Within r2SCAN, Ca10Se3F16 (space group Pmm2, orthorhombic) is found to have a volume of 15.5 Å³/atom. SnS2 (space group R-3m, rhombohedral) was studied in HSE06+D3, where its volume equals 21.8 Å³/atom. CsNaCaI3Br (space group Pnma, orthorhombic) was studied in r2SCAN, where its volume equals 40.6 Å³/atom. YSi3O (space group P-3m1, trigonal) was studied in r2SCAN, where its volume equals 18.3 Å³/atom. Be3TeO6 (space group R-3, rhombohedral) was studied in r2SCAN, where its volume equals 11.0 Å³/atom. InGa2Se4 (space group Cc, monoclinic) was studied in r2SCAN+rVV10, where its volume equals 27.2 Å³/atom. Nd2CuSbSe5 (space group Pnma, orthorhombic) was studied in r2SCAN+rVV10, where its volume equals 24.5 Å³/atom. Within HSE06+D3, Li2SrGeTe4 (space group I-42m, tetragonal) is found to have a volume of 28.2 Å³/atom. Within r2SCAN, Zr2RuGe2 (space group C2/m) is found to have a volume of 17.8 Å³/atom. Within r2SCAN+U, Cr12O19 (space group R-3) is found to have a volume of 11.1 Å³/atom. Cu2GeO3 (space group Cm, monoclinic) was studied in HSE06, where its volume equals 11.0 Å³/atom. W2Tc3Al (space group P4/mmm) was studied in r2SCAN, where its volume equals 14.8 Å³/atom. TlLa2NbMo2O12 (space group P4/nbm, tetragonal) was studied in r2SCAN, where its volume equals 14.9 Å³/atom. Within r2SCAN, KLiO2 (space group P4/nmm, tetragonal) is found to have a volume of 12.8 Å³/atom. Within r2SCAN, GaNbO4 (space group C2/m) is found to have a volume of 12.4 Å³/atom. Experiment gives GaNbO4 (C2) a volume of 12.59 Å³/atom (diffraction). Within HSE06, CuSiP (space group R3m, rhombohedral) is found to have a volume of 19.6 Å³/atom. AuSi2P3 (space group Imm2, orthorhombic) was studied in HSEsol, where its volume equals 18.7 Å³/atom. Within r2SCAN, ZrB (space group R-3m, rhombohedral) is found to have a volume of 13.9 Å³/atom. Within vdW-DF3-opt2, LiCuInI3 (space group Cmcm, orthorhombic) is found to have a volume of 29.8 Å³/atom. Within r2SCAN, Ruddlesden-Popper Sr2TiO4 is found to have a volume of 13.6 Å³/atom. In experiments on Sr2TiO4 (I4/mmm), the volume is 13.58 Å³/atom (diffraction). HfIrAs (space group Pnma, orthorhombic) was studied in r2SCAN+rVV10, where its volume equals 16.2 Å³/atom. Al2O(TeO3)2 (space group P-3m1, trigonal) was studied in r2SCAN, where its volume equals 19.7 Å³/atom. Within r2SCAN, AuGaTe2 (space group Ibam, orthorhombic) is found to have a volume of 30.5 Å³/atom. Within rev-vdW-DF2, GeCOF6 (space group P1, triclinic) is found to have a volume of 15.3 Å³/atom. Within r2SCAN, HfZnAl2 (space group P4/mmm) is found to have a volume of 16.3 Å³/atom. YbNiC2 (space group Amm2) was studied in PBEsol, where its volume equals 11.6 Å³/atom. Hg2SbI (space group I-42d) was studied in r2SCAN+rVV10, where its volume equals 37.9 Å³/atom. Fe3Pd (space group Fm-3m) was studied in r2SCAN, where its volume equals 12.9 Å³/atom. When Fe3Pd (Pm-3m) is measured, the volume is 13.91 Å³/atom (diffraction). Within r2SCAN, MgSc3CrZr3N8 (space group Pmmm) is found to have a volume of 11.3 Å³/atom. ZnNb4S8 (space group F-43m) was studied in r2SCAN+rVV10, where its volume equals 19.2 Å³/atom. Within r2SCAN, LiH (space group P6_3/mmc, hexagonal) is found to have a volume of 9.3 Å³/atom. Experiment gives LiH (Fm-3m) a volume of 8.45 Å³/atom (diffraction). Within HSEsol, MgAuInS3 (space group R3m, rhombohedral) is found to have a volume of 23.1 Å³/atom.